Calculated properties

| Formula | Symmetry | Case | Method | Remark | Result | lab value |
|---|---|---|---|---|---|---|
| zincblende zinc sulfide | F-43m, no. 216 | -2.4% uniaxial deformation along [111] | PBE+D3(BJ) | - | E_strained − E_unstrained 3.703 meV per atom; σ_uniaxial (tensile > 0) -2.477 GPa | - |
| half-Heusler NiSiTi | - | +2.4% uniaxial deformation along [001] | HSE06 | - | calculated direct gap Eg,dir 1.680 eV | - |
| germanium monosulfide (GeS) | R3m, no. 160 | - | LDA | - | calculated electronic band gap 0.28 eV | GeS (orthorhombic layered alpha-GeS, Pnma): band gap 1.56 eV (300 K, optical absorption) |
| delafossite LaCuO2 | R-3m | at 16 GPa | PBEsol | without LO-TO splitting | top zone-centre optical mode 736 cm^-1 | LaCuO2 (3-layer polytype, R-3m) at ambient pressure: highest zone-centre phonon 652 cm⁻¹ (powder, Raman) |
| GeInTi2 | P63/mmc, no. 194 | - | r2SCAN | - | C33 148.1 GPa; C44 78.71 GPa; ν (Hill average) 0.277; vL (polycrystal) 5.085 km/s; transverse acoustic velocity vT in polycrystalline form 2.825 km/s; Debye temperature from elastic constants 348.6 K | - |
| Mg3Sb2 | P-3m1 | -0.5% uniaxial strain along [11-20] | PBEsol | - | average transverse strain 0.163 % | - |
| barium fluoride (BaF2) | Fm-3m, no. 225 | fixed PbF2 cell | PBEsol | - | calculated electronic band gap 7.30 eV | unstrained BaF2 (Fm-3m): band gap 10.6 eV (probably a direct gap, at 298 K, by two-photon absorption) |
| LuRu2Ti | Fm-3m, no. 225 | - | LDA | - | bulk modulus K 196 GPa | - |
| delafossite CuAlO2 | R-3m | - | PBEsol | - | Hill shear modulus 82.48 GPa; VRH-averaged elastic modulus E 215.0 GPa; highest zone-center phonon frequency of the computed cell 753.7 cm^-1; ν (Hill average) 0.303; vL (polycrystal) 7.553 km/s; transverse acoustic velocity vT in polycrystalline form 4.012 km/s | - |
| CsCl-type AgLi | - | (110) biaxial strain, ε = +1% | r2SCAN | - | cell volume per atom 15.6 Å^3/atom | unstrained AgLi (Pm-3m): volume 15.90 Å³/atom (diffraction) |
| fcc copper | - | (001) biaxial strain, ε = -2.4% | r2SCAN | - | phonon-limited basal-plane resistivity at room temperature 1.655 uOhm cm; c-axis electron-phonon resistivity at room temperature 1.643 uOhm cm; λe-ph 0.123; electron mean free path at room temperature 40.85 nm | unstrained Cu (Fm-3m): resistivity 1.72 μΩ cm (bulk), resistivity 1.72 μΩ cm (OFHC copper), electron–phonon coupling constant 0.08 (femtosecond pump-probe reflectivity) |
| strontium chloride (SrCl2) | Pnnm, no. 58 | - | PBEsol | doubtful | cell volume per atom 32.5 Å^3/atom | SrCl2 (Fm-3m): volume 28.23 Å³/atom (diffraction) |
| Zr2VCN2 | I4mm | - | PBEsol | doubtful | cell volume per atom 11.1 Å^3/atom | - |
| sodium bifluoride (NaHF2) | R-3m, no. 166 | - | PBEsol | without LO-TO splitting | top zone-centre optical mode 1710 cm^-1 | highest zone-centre phonon 1500 cm⁻¹ (A2u, HF2 asymmetric stretch, broad band, vibrational and neutron spectroscopy) |
| AgAl3PtRh | P4mm, no. 99 | - | PBE | - | DOS within ~0.2 eV of EF 0.369 states/eV per atom | - |
| In3La | Pm-3m, no. 221 | +3% uniaxial deformation along [110] | LDA | doubtful | mean Fermi velocity ⟨vF⟩ 6.083 10⁵ m/s | - |